Simulation summary

GGA-PBE gives the (100) facet of monoclinic AlNbO<sub>4</sub> (film 11.7 angstroms in thickness) an electron affinity of 4.32 eV.

GGA-PBEsol gives the (101) facet of As<sub>2</sub>Fe<sub>2</sub>Rb (space group I4/mmm, tetragonal) (film 7.2 angstroms in thickness) a mean distance to the nearest neighbour of 2.527 Å, a distance between the film's outermost nuclei of 6.135 Å and a shortest distance between two atoms of 2.275 Å.

HSEsol gives the (10-10) surface of wurtzite BP (space group P63mc) (16.6 Å film) a calculated smallest direct gap of 2.113 eV. Experimentally, BP (F-43m) has a smallest direct gap of 4.25 eV (film, photo- and electroreflectance).

PBEsol+D3(BJ) gives GeSi3 (space group R-3m) a density of states within about 0.4 eV of the Fermi level of 0.460 states/eV per atom.

LDA (VWN) predicts that Si<sub>Al</sub> (4-fold site) in Al<sub>2</sub>BaIn<sub>2</sub> (space group Imm2, orthorhombic) (25% Si doping) has a density of states within about 0.4 eV of the Fermi level of 0.325 states/eV per atom.

PBE+D3 gives the (010) facet of BaSSe (space group Cc, monoclinic) (film 4.8 angstroms in thickness) (remark: doubtful: it includes the strain energy of another functional's geometry) a surface energy of 0.50 J/m2.

AM05 gives the (110) surface of rock-salt BaTe (space group Fm-3m) (19.7 Å film) a calculated smallest direct gap of 1.292 eV.

revTPSS predicts that Cr<sub>2</sub>MgO<sub>4</sub> (space group I4<sub>1</sub>/amd, tetragonal) has a calculated widest gap near the Fermi level of 1.815 eV and a calculated gap between filled and empty levels of 1.815 eV. Experimentally, Cr2MgO4 (Fd-3m) has a band gap of 3.47 eV (nanostructure, UV-vis absorbance).

GGA-PBEsol gives Va<sub>Ni</sub><sup>0</sup> (site 2 of 2) in MgNi<sub>4</sub>S<sub>8</sub> (space group R-3m, rhombohedral) (cell size N<sub>atoms</sub> = 26) a density of states within about 0.4 eV of the Fermi level of 0.560 states/eV per atom.

r²SCAN gives the (010) surface of VWSi4 (space group Cmmm) (11.7 Å film) a work function of 4.44 eV.

PBE+D3 predicts that Sn3S4TeSe (space group P3m1) has a density of states within about 0.4 eV of the Fermi level of 0.201 states/eV per atom and an energy of mixing from Sn3S4Se2 and Sn3S4Te2 in the P3m1 structure of 1.280 meV/atom.

LAK predicts that Al<sub>2</sub>As<sub>2</sub>CsO<sub>7</sub>Rb (space group Imm2, orthorhombic) (remark: doubtful: it includes the strain energy of another functional's geometry) has a formation energy of -2.39 eV/atom.

EAM (force field) gives the (11-20) facet of AuPd (space group R-3m, rhombohedral) (film 7.2 angstroms in thickness) a surface energy of 1.43 J/m2.

GGA-PBEsol gives Cd<sub>Ag</sub> in AgF<sub>2</sub>H (space group R-3m, rhombohedral) (1/8 substitution) a substitution energy of -1.03 eV.

r²SCAN predicts that a neutral Al-on-In antisite in InGa2AlP4 (space group Amm2) (32-atom cell) has a calculated widest gap near the Fermi level of 1.602 eV and a calculated gap between filled and empty levels of 1.602 eV.

rVV10 predicts that Au<sub>Cu</sub> in Al<sub>3</sub>Cu<sub>2</sub> (space group P-3m1, trigonal) (1/12 substitution) has a density of states within about 0.4 eV of the Fermi level of 0.276 states/eV per atom.

GGA-PBE gives Ag<sub>Zn</sub> (site 5 of 5) in Mg<sub>3</sub>O<sub>8</sub>Zn<sub>5</sub> (space group P3m1, trigonal) (1/15 substitution) (remark: doubtful) a net spin moment of the cell of 0.358 μB and a largest spin moment on one atom of 0.110 μB.

vdW-DF-C09 gives a 2D sheet of In<sub>2</sub>SSe (space group P3m1, trigonal) (4L) (remark: doubtful) an electron affinity of 4.68 eV.

GGA-PBEsol gives hcp Sc a density of states within about 0.2 eV of the Fermi level of 1.936 states/eV per atom and a mean Fermi velocity of 2.369 10⁵ m/s.

PBEsol+D3(BJ) gives the (010) facet of Al<sub>3</sub>As<sub>3</sub>GaIn<sub>2</sub>P<sub>3</sub> (space group Cm, monoclinic) (film 12.1 angstroms in thickness) an electron affinity of 4.13 eV.

RPBE predicts that the (11-20) surface of InGaPSb (space group R3m) (8.4 Å film) has an electron affinity of 3.79 eV.

mBJ predicts that In4P3Sb (space group P-43m) has a calculated widest gap near the Fermi level of 0.775 eV and a calculated gap between filled and empty levels of 0.775 eV.

GGA-PBEsol gives phenacite-type Ge<sub>3</sub>N<sub>4</sub> a highest zone-centre vibration of the computed cell of 890.2 cm⁻¹.

PET-MAD-S 1.6 (machine-learned potential) predicts that the (010) facet of AlAs<sub>4</sub>In<sub>3</sub> (space group Cm, monoclinic) (film 10.5 angstroms in thickness) has a surface energy of 0.62 J/m2.

GGA-PBEsol predicts that the (101) surface of CuO (space group P42/mmc) (10.1 Å film) has a density of states within about 0.2 eV of the Fermi level of 0.596 states/eV per atom.

LDA predicts that the (100) facet of CrSi<sub>4</sub>W (space group Cmmm, orthorhombic) (film 4.4 angstroms in thickness) (remark: doubtful) has a work function of 4.63 eV.

PBE+D3(BJ) gives As<sub>2</sub>In<sub>5</sub>Sb<sub>3</sub> (space group R3m, rhombohedral) (remark: doubtful) a density of states within about 0.4 eV of the Fermi level of 0.064 states/eV per atom.

r2SCAN+rVV10 gives a 2D sheet of Sb<sub>2</sub>SnTe<sub>4</sub> (space group R-3m, rhombohedral) (1L) an ionization energy of 4.98 eV.

GGA-PBEsol gives the (111) facet of Rh (film 6.5 angstroms in thickness) a surface energy of 2.43 J/m2.

GGA-PBEsol gives the (100) facet of NbO<sub>4</sub>Ti (space group I-4m2, tetragonal) (film 7.8 angstroms in thickness) a density of states within about 0.2 eV of the Fermi level of 0.186 states/eV per atom.

PBE+SOC gives BaPt<sub>5</sub> (space group P6/mmm, hexagonal) (remark: doubtful: the average over energy may be far from the value at the Fermi level itself, and can even change the other way) a density of states within about 0.4 eV of the Fermi level of 0.783 states/eV per atom.

SCAN predicts that 3R-NbS<sub>2</sub> (remark: doubtful: it includes the strain energy of another functional's geometry) has a formation energy of -1.21 eV/atom. When NbS2 (phase not stated) is measured, the formation enthalpy is -356 kJ/mol, or -1.23 eV/atom (298.15 K).